First-principles data

TaLuO4 [Cmmm, no. 65] by r2SCAN => computed E_gap 3.18 eV
Ta2O5 [Pmm2, no. 25], pressurized to 20 GPa by HSE06@PBE => computed E_gap 4.08 eV; vs experimental value: Ta2O5 (phase not stated) at ambient pressure: band gap = 4.0 eV (approximate)
In3Ca2As3 [P4mm, no. 99] by PET-OMat-S (machine-learned potential) => minimum optical phonon frequency ω_min at the Γ point (imaginary modes negative) 40.86 1/cm
NbTiSi4 [F222, no. 22] by revPBE => DOS within ~0.2 eV of E_F 0.256 states/eV per atom
WSeTe [R3m] by PBE => computed smallest valence-to-conduction band gap at the same k-point 1.437 eV
VCsI3 [P63/mmc, no. 194], AFM stacking of FM (10-10) layers by r2SCAN => computed E_gap 1.69 eV
Zr2ScC3 [I4/mmm, no. 139], under biaxial strain of +3% in the (110) plane by LDA => DOS within ~0.2 eV of E_F 0.337 states/eV per atom, E_strain 31.11 meV atom⁻¹, mean in-plane stress (negative in compression) 13.01 GPa
cubic double perovskite NbYBa2O6, under biaxial strain of +2% in the (111) plane by PBEsol (remark: without LO-TO splitting) => maximum zone-center phonon frequency (no LO-TO splitting) 779 1/cm; vs experimental value: unstrained NbYBa2O6 (Fm-3m): highest zone-centre phonon = 806 cm⁻¹ (powder, Raman)